We ran DFT-r2SCAN on Co3TcV2Si2 (Pn-3m) and found that its net magnetic moment is 0.50 μB per atom. When Mn3Ba3O7 (Cc) is calculated with DFT-HSE06, the volume is 15.6 Å³ per atom. When CaNb6Ga (P4/nmm) is calculated with DFT-r2SCAN, the density is 7.06 g/cm³, the energy above competing phases is 47 meV/atom, the cohesive energy is 5.54 eV/atom and the states at Fermi level is 1.09 per eV per atom. When Mn2Ni3Si3 (P63/mmc) is calculated with DFT-r2SCAN, the formation energy is -0.43 eV per atom. We ran r²SCAN+rVV10 on thallium gallium diselenide (C2/m) and found that its volume is 27.7 Å³ per atom. When TlGaSe2 (I4/mcm) is measured, the volume is 26.01 Å³/atom (diffraction). When VCsF3 (P63/mmc) is calculated with DFT-HSE06, the formation energy is -3.09 eV per atom. We ran r²SCAN+rVV10 on Ga2NiSb3 (P3m1) and found that its calculated band gap is 0.00 eV. When MgSc2GeP4 (Pm) is calculated with r²SCAN+rVV10, the energy above competing phases is 65 meV/atom and the states at Fermi level is 0.07 per eV per atom. When aluminum phosphate (P21/c) is calculated with DFT-r2SCAN, the bulk modulus is 134 GPa. As measured, AlPO4 (berlinite, P3121) has a bulk modulus of 36 GPa (single crystal, isothermal, pressure derivative assumed 4, static compression). When LaPdCu2 (Cmcm) is calculated with r²SCAN+rVV10, the net magnetic moment is 0.00 μB per atom. We ran r²SCAN+rVV10 on CoBTe3 (R-3) and found that its net magnetic moment is 0.00 μB per atom. We ran r²SCAN+rVV10 on a (10-14)-oriented surface of SnPbS2 (R-3m) and found that its surface energy is 0.33 J/m². We ran DFT-r2SCAN on ZrMo2O5 (P1) (remark: the magnetic order is undecided) and found that its largest atomic moment is 1.04 μB, its magnetisation is 0.00 T, its size of the spin polarisation at Fermi level is 0.00 % and its lead of parallel spins over the best other order is -3 meV per magnetic atom. We ran DFT-r2SCAN on Sc2Co3Ni5 (C2/m) and found that its net magnetic moment is 0.60 μB per atom. We ran r²SCAN+U on RuInNiLaO6 (Pc) and found that its largest atomic moment is 1.66 μB, its magnetisation is 0.00 T and its lead of parallel spins over the best other order is -26 meV per magnetic atom. When Mn3FeGe3 (Cmcm) is calculated with DFT-r2SCAN, the largest atomic moment is 3.55 μB, the magnetisation is 0.85 T, the size of the spin polarisation at Fermi level is 4 % and the lead of parallel spins over the best other order is -13 meV per magnetic atom. We ran DFT-r2SCAN on Ti2CdTe4 (Fd-3m) and found that its shear modulus is 17 GPa and its Young's modulus is 45 GPa. We ran DFT-r2SCAN on Co3ZnN4 (P-43m) and found that its volume is 10.3 Å³ per atom. When a (11-20)-oriented surface of CuLaS2 (P3m1) is calculated with DFT-r2SCAN, the surface energy is 0.52 J/m². We ran DFT-r2SCAN on Li2BiIO5 (P1) and found that its net magnetic moment is 0.00 μB per atom. We ran DFT-r2SCAN on Gd3Tl5O12 (P-3m1) (remark: the magnetic order is undecided) and found that its largest atomic moment is 6.87 μB, its magnetisation is 0.00 T, its size of the spin polarisation at Fermi level is 0.00 % and its lead of parallel spins over the best other order is -1 meV per magnetic atom. We ran r²SCAN+rVV10 on a (331)-oriented surface of CdMg3Te4 (P-43m) and found that its surface energy is 0.54 J/m². We ran DFT-r2SCAN on SnGe5Si (Cc) and found that its density is 5.06 g/cm³, its energy above competing phases is 31 meV/atom and its cohesive energy is 3.87 eV/atom. When Y2MgPdO5 (P21) is calculated with DFT-r2SCAN, the net magnetic moment is 0.00 μB per atom.